crystal	symmetry	system	measured	method	remark	computed energy gap [eV]
TaNbSe2S2	Pm	2 + 2 superlattice	-	HSE06+D3(BJ)	-	0.00
Zr2Si	I4/mcm	-	band gap 0 eV (tetragonal, metallic, no gap)	WC	-	0.00
NaLiSc2S4	P3m1	2 + 2 superlattice	-	revM11	-	7.57
rock-salt ScN	Fm-3m	-	band gap 1.2 eV (rock salt, ARPES)	DFT-HSE06	-	0.90
MoPt3	Pm-3m	-	-	DFT-HSE06	-	0.00
CsCl-type RuSi	-	-	RuSi (P213): band gap 0.26 eV (electrical transport)	DFT (LDA)	-	0.00
GeGaBiSe	P3m1	-	-	B3LYP	doubtful: the result may owe much to the strain of another method's geometry	0.94
In4TeS	Cm	1 + 1 superlattice	-	MS-PBEl	-	0.00